Q: What does vdW-DF-cx give for GaAl₂Li₃O₆ [#12]?
A: The V/N is 8.6 Å^3/atom.

Task: estimate the GGA-PBE result for Si-site vanadium (site 2 of 3) in moissanite-6H (silicon carbide) (1 in 24).
Answer: energy of substitution 2.22 eV

Task: estimate the GGA-PBE result for the (101) surface of Hf2Ga [I4/mcm] (8.3 Å film).
Answer: electron work function 3.72 eV

Q: What does DFT-LDA give for a sheet of AlGa2N3 [Fmm2] (2 layers)?
A: The calculated VBM–CBM gap is 2.26 eV.
Experimentally, AlGa2N3 (alloy, P63mc) has a band gap of 4.09 eV (film, photoluminescence peak).

Q: What does GGA-PBEsol give for the (0 0 1) surface of rock-salt tin selenide [#225] (8.9 Å film)?
A: The calculated VBM–CBM gap is 0.18 eV.
Measurements on bulk SnSe (Pnma) find a band gap of 0.9 eV (indirect).

Task: estimate the PBE+D3(BJ) result for the (1 0 1) surface of bismuth oxyselenide [#139] (7.4 Å film).
Answer: electron affinity 3.05 eV

Task: estimate the GGA-PBE result for Hf substituting for La in LaLuF6 [P2/m] (1 in 4) (remark: doubtful: it includes the strain energy of another functional's geometry).
Answer: energy of substitution 3.77 eV

Task: estimate the HSE result for ilmenite-type sodium niobate [#148].
Answer: calculated VBM–CBM gap 5.70 eV
Experimentally, NaNbO3 (Pbcm) has a band gap of 3.4 eV (photoconductivity).

Task: estimate the GGA-PBEsol result for the (0 1 0) surface of SnSiO₄ [#7] (10.7 Å film).
Answer: electron affinity 5.25 eV

Q: What does DFT-LDA give for Al₂AsSb [#1]?
A: The calculated widest band gap in the vicinity of the Fermi level is 0.599 eV and the calculated HOMO-LUMO gap is 0.599 eV.

Task: estimate the GGA-PBE result for Al-site Ge in a sheet of aluminum nitride (1 in 16) (remark: doubtful: the k-mesh, or the interpolation on it, may be too coarse).
Answer: net spin magnetisation per cell 0.448 μB and maximum local spin moment 0.015 μB

Task: estimate the optB88-vdW result for diamond cubic silicon.
Answer: bulk modulus K 89 GPa
When Si (Fd-3m) is measured, the bulk modulus is 97.8 GPa.

Q: What does MACE-MPA-0 (machine-learned potential) give for Pb₂Si₂Ge₃C [#42] (remark: doubtful: the cell and its end members may not have kept one structure)?
A: The mixing energy relative to PbSiGe₂ and PbSiC₂ in the P4̄m2 structure is 36.26 meV atom⁻¹.

Q: What does GGA-PBEsol give for Mo-site Ag in MoWNb [#156] (16.7% Ag)?
A: The electronic DOS in a window of about ±0.4 eV centered on the Fermi energy is 0.662 states/eV per atom.

Q: What does GGA-PBEsol give for the (0001) surface of alpha-titanium(III) oxide (9.3 Å film)?
A: The electronic DOS in a window of about ±0.2 eV centered on the Fermi energy is 1.006 states/eV per atom.

Task: estimate the GGA-PBE result for a neutral W vacancy in WMoSe4 [P-6m2] (24-atom cell, from the pure elements) (remark: doubtful: it includes the strain energy of another functional's geometry).
Answer: E_form 4.48 eV

Q: What does GGA-PBE give for S-site Cl in Zn₃CdSeSTe₂ [#8] (1 in 4)?
A: The unit cell dimension a is 8.590 Å, the lattice parameter b is 8.634 Å, the c-axis lattice parameter is 6.013 Å, the average distance from the dopant site to its 4 nearest neighbors is 2.888 Å and the ΔV_atom/V_atom is 3.179 %.

Q: What does MACE-MPA-0 (machine-learned potential) give for In₅AlAg₆O₁₂ [#162]?
A: The shear sound speed (polycrystalline) is 2.319 km/s and the Debye temperature derived from elastic moduli is 316.6 K.

Q: What does SevenNet-0 (machine-learned potential) give for neutral interstitial H in CdI2-type platinum diselenide (27-atom cell, Pt-rich) (remark: doubtful: it includes the strain energy of another functional's geometry)?
A: The E_form is 1.00 eV.

Task: estimate the PET-OMat-S (machine-learned potential) result for Ta-site Sb (6-fold site) in NbTa₂N₃ [#190] (1 in 12).
Answer: energy of substitution 6.05 eV

Q: What does r²SCAN give for Ga₂InP₃ [#8]?
A: The unit cell dimension a is 20.54 Å, the lattice parameter b is 3.947 Å, the c-axis lattice parameter is 6.870 Å, the crystallographic density Dx is 4.386 g/cm3, the nearest-neighbor distance averaged over all atoms is 2.386 Å and the lattice angle β of the conventional cell is 109.3 °.

Q: What does r²SCAN give for a (001) film of TiSi2 (about 8 Å thick, with Hf for the outermost Ti)?
A: The electronic DOS in a window of about ±0.2 eV centered on the Fermi energy is 0.478 states/eV per atom.

Q: What does PET-OMat-S (machine-learned potential) give for the (0 1 0) surface of FeCrB₂ [#26] (8.1 Å film)?
A: The specific surface energy is 3.13 J m⁻².

Q: What does GGA-PBEsol give for a neutral Ag self-interstitial in Ag₅Au [#164] (24-atom cell)?
A: The electronic DOS in a window of about ±0.4 eV centered on the Fermi energy is 0.249 states/eV per atom.

Q: What does PET-OMat-S (machine-learned potential) give for cesium-I?
A: The C11 is -3.81 GPa, the C12 is 5.50 GPa and the C44 is -5.41 GPa.
Experimentally, it has a C11 of 2.47 GPa (bcc, single crystal, 78 K), a C12 of 2.06 GPa (cubic, single crystal, 78 K) and a C44 of 1.48 GPa (bcc, single crystal, 78 K).

Q: What does GGA-PBEsol give for Mn-site Fe (site 1 of 2) in Mn₄MgO₆ [#2] (1 in 12)?
A: The unit cell dimension a is 4.954 Å, the lattice parameter b is 5.254 Å, the c-axis lattice parameter is 5.696 Å, the average distance from the dopant site to its 4 nearest neighbors is 1.953 Å and the ΔV_atom/V_atom is -0.383 %.

Task: estimate the GGA-PBEsol result for W-site Mn in WTiN [#156] (1 in 9).
Answer: unit cell dimension a 2.970 Å, c-axis lattice parameter 4.635 Å, average distance from the dopant site to its 3 nearest neighbors 2.032 Å and ΔV_atom/V_atom -0.980 %

Task: estimate the GGA-PBE result for the neutral B vacancy in antifluorite diberyllium boride (48-atom cell, Be-rich) (remark: doubtful).
Answer: E_form 0.71 eV

Task: estimate the GGA-PBEsol result for ZnCdMgO₃ [#156].
Answer: E_f -1.70 eV per atom

Task: estimate the r²SCAN+rVV10 result for the (1 0 0) surface of Pb₇S₆Se [#12] (8.6 Å film).
Answer: ionisation energy 4.80 eV

Task: estimate the rigid-ion Morse (force field) result for the (1 0 0) surface of SnZrSr₂O₆ [#87] (11.6 Å film).
Answer: specific surface energy 1.77 J m⁻²

Q: What does rVV10 give for boron nitride [#187] (remark: doubtful)?
A: The c-axis lattice parameter is 6.629 Å.
Experimentally, it has a = 2.504, c = 6.674 Å (α-BN, graphite type).